Ba2HgBr6 (P31m) was studied in r²SCAN+rVV10, where its net moment equals 0.0 μB per atom.
Sr2Cd3O5 (R3m) was studied in r²SCAN with spin-orbit coupling, where its Rashba coefficient of the conduction edge in r2SCAN equals 0.02 eV Å and its valley splitting of the valence edge in r2SCAN equals 0.000 meV.
Within r²SCAN, HoScB4 (P6/mmm) is found to have a resistivity at 300 K of a square wire 8 nm wide in r2SCAN of 24.3 μΩ cm.
Within r²SCAN+rVV10, ZrTe2Br2 (C2/m) is found to have a density-of-states mass of the electrons of 1.20 mₑ, an electron mass in the lightest direction of 0.12 mₑ, an electron mass in the heaviest direction of 2.73 mₑ, an electrons' distance to the next band at their edge of 0.67 eV, a density-of-states mass of the holes of 2.76 mₑ and a hole mass in the lightest direction of 0.44 mₑ.
CuPSe3 (P-31m) was studied in r²SCAN, where its volume equals 23 Å³ per atom.
Within r²SCAN, Li2BaSi (Pmmn) is found to have a volume of 25 Å³ per atom. As measured, it has a volume of 25.00 Å³/atom (diffraction).
KBeH3 perovskite was studied in HSE06, where its calculated least direct gap equals 4.42 eV.
Within r²SCAN, Li2NiH4 (Cmce) is found to have a density of 2.28 g/cm³, an energy above competing phases of 47 meV/atom and a cohesive energy of 2.75 eV/atom.
Within r²SCAN, PbZrS3 (Pnma) is found to have a density of 5.32 g/cm³, an energy above competing phases of -17 meV/atom and a cohesive energy of 4.83 eV/atom.
Within r²SCAN+rVV10, Li2SrSiTe4 (I-42m) is found to have a net moment of 0.0 μB per atom.
Cs3Li2SnAs3 (P-62m) was studied in at 0 K, r²SCAN+rVV10, where its largest clamped Pockels coefficient r equals 4.49 pm/V, its largest clamped n³r equals 81.2 pm/V and its clamped n³r over the permittivity along the field in the best direction equals 7.97 pm/V.
B3AsSe6 (Pa-3) (gap: HSE06, wavelength: 589, thickness: 500) was studied in r²SCAN, where its calculated Kane energy of the transition across the least direct gap equals 0.00 eV.
LaBN2 (Cmc21) was studied in r²SCAN, where its static permittivity equals 21.
Within G0W0 from r²SCAN, NaB5C (P4mm) is found to have a least direct gap by G0W0 from r2SCAN of 2.58 eV and an excess of the least direct gap over the band gap by G0W0 from r2SCAN of 0.17 eV.
Within r²SCAN+rVV10, Th3Pd5 (P-62m) is found to have a highest plasma frequency of any direction of 3.98 eV and a difference between the highest and the lowest plasma frequency of 0.92 eV.
Within r²SCAN+rVV10 with independent particles and HSE06's gap, Ca2VN3 (C2/c) is found to have an electronic permittivity by independent particles of 6.35, a Abbe number of 7.9, a spread of the onset of absorption between polarisations of 0.14 eV, a limiting solar efficiency of a film 500 nm thick of 6.4 % and an absorption coefficient at 589 nm of 0.00 per μm.
Within r²SCAN, of the electrons alone, tetragonal LiYO2 (I41/amd) is found to have a refractive index of 1.878 and a birefringence of 0.013.
SbSeS (R3m) was studied in linear response in PBEsol, where its electron-phonon coupling λ equals 1.06.
NaI3Br3 (P-1) was studied in r²SCAN+rVV10, where its net moment equals 0.0 μB per atom.
Within r²SCAN+rVV10, with polar phonons by Feynman's polaron, KMgP (P4/nmm) is found to have a mass of the electrons' large polaron of 0.277 mₑ and a mass of the holes' large polaron of 1.562 mₑ.
Sr2Mg (I4/mmm) was studied in PBE, where its energy of formation equals 0.0 eV per atom.
LiPd2Cu (Fm-3m) was studied in r²SCAN, where its energy of formation equals -0.3 eV per atom.
Within r²SCAN, Mo5Ge3C (P63/mcm) is found to have a volume of 14 Å³ per atom.
Cr3TiN4 (Pm-3m) was studied in r²SCAN, where its volume equals 9 Å³ per atom.
Within r²SCAN, Mg4P2Te (I-4m2) is found to have a mean electron mass of 0.37 electron masses.
Within r²SCAN, NiPtCuGa (Pmmm) is found to have an energy of formation of -0.4 eV per atom.
Within r²SCAN+rVV10, cesium strontium trifluoride (CsSrF3) (I4/mcm) is found to have an energy of formation of -3.7 eV per atom.
Within r²SCAN+rVV10, Li6Zn2O5 (C2/m) is found to have a volume of 10 Å³ per atom.
Within r²SCAN+rVV10, germanium(II) selenide (GeSe) (R-3m) is found to have a density of 5.30 g/cm³ and a cohesive energy of 3.62 eV/atom. As measured, GeSe (Pnma) has a cohesive energy of 642 kJ/mol (heats of formation). As measured, GeSe (orthorhombic, Pnma) has a density of 5.6 g/cm³ (298 K).
ZnAlSbTe (R3m) was studied in r²SCAN, where its calculated band gap equals 1.6 eV.
Within r²SCAN+rVV10, TaO2(ClO2) (C2) is found to have a lowest optical vibration of 36 cm⁻¹, a total width of the hyperbolic ranges of 699 cm⁻¹ and a lowest polar vibration of 36 cm⁻¹.
YZrNi2H6 (Amm2) (element: H) was studied in PET-MAD, harmonic (on a structure that the potential relaxed and DFT didn't), where its lowest optical phonon at Γ (negative if imaginary) by a learned potential equals 113 cm⁻¹, its highest phonon at Γ without the LO shift by a learned potential equals 1376 cm⁻¹, its lowest phonon among the waves that double the cell (negative if imaginary) by a learned potential equals 76 cm⁻¹, its most imaginary phonon (negative, or 0 if there is none) by a learned potential equals 0 cm⁻¹, its top of the phonon spectrum by a learned potential equals 1379 cm⁻¹ and its mean phonon frequency by a learned potential equals 664 cm⁻¹.